DFT results

According to DFT-LDA, zincblende cadmium selenide (F-43m, No. 216) (-3% uniaxial strain parallel to [110]) has a volume of 27.3 Å3/atom. When unstrained CdSe (P63mc) is measured, the volume is 28.05 Å³/atom (diffraction).
According to PET-OMAD-S (machine-learned potential), TaAu2 intermetallic (I4/mmm, No. 139) has a volume of 16.9 Å3/atom.